DFT (PBE) gives CsRbSnF6 (P3m1) (on the lattice of CsRbTiF6) a computed minimum vertical band gap of 5.555 eV.
HSE06@PBE predicts that β-trisilicon tetranitride (P63/m) (-1.5% biaxial strain in the (0001) plane) has a computed minimum vertical band gap of 5.815 eV. In experiments on unstrained Si3N4 (γ, spinel, Fd-3m), the band gap is 5.05 eV.
DFT (PBEsol) predicts that ZrSi3O8 (Immm) has a computed minimum vertical band gap of 3.097 eV.
PBE+D3(BJ) predicts that SnBi2Sb2Te7 (P-3m1) (at 1 GPa) (remark: doubtful: the gap is so narrow that the bands may be crossed or inverted) has a computed minimum vertical band gap of 0.096 eV.
WC gives smithsonite (zinc(II) carbonate) (R-3c) a computed minimum vertical band gap of 4.566 eV.
mBJ gives Mg3ZnO4 (C2/m) (+6.75% shear strain between [100] and [010]) a computed minimum vertical band gap of 5.442 eV.
HSE06@PBE predicts that 2H-molybdenum(IV) telluride (at 0.5 GPa) has a computed minimum vertical band gap of 1.473 eV. Measurements on MoTe2 (P63/mmc) find a smallest direct gap of 1.06 eV (roughly, as the A exciton's energy, at an unstated temperature, by spectroscopic ellipsometry, on exfoliated multilayer flakes).
DFT-LDA gives Pb3ZrTi2O9 (P4mm) (-1.2% biaxial strain in the (100) plane) a computed minimum vertical band gap of 2.640 eV.
GLLB-SC predicts that In2AlGaO6 (R-3) (at 15 GPa) has a computed minimum vertical band gap of 4.183 eV.
HSE06 hybrid DFT predicts that LaAl2GaO6 (R3) has a computed minimum vertical band gap of 5.801 eV.
GW (G₀W₀@PBE) predicts that orthorhombic potassium metaniobate has a computed minimum vertical band gap of 4.069 eV.
rev-vdW-DF2 gives LiSbO2 (P4mm) a computed minimum vertical band gap of 1.768 eV.
WC predicts that magnesium zirconium trioxide (Amm2) has a computed minimum vertical band gap of 2.415 eV.
DFT (PBEsol) gives rutile SnO2 (P42/mnm) (+2% biaxial strain in the (001) plane, other dimensions held) (remark: doubtful) a computed minimum vertical band gap of 0.541 eV. Experiment gives unstrained SnO2 (rutile, P42/mnm) a band gap of 3.8 eV (powder, UV-vis-NIR diffuse reflectance).
DFT (PBEsol) predicts that barium dichloride (Pnma) has a computed minimum vertical band gap of 4.883 eV.
LDA (VWN) gives PbCaTi2O6 (P4/mmm) (at 4.5 GPa) a computed minimum vertical band gap of 2.083 eV.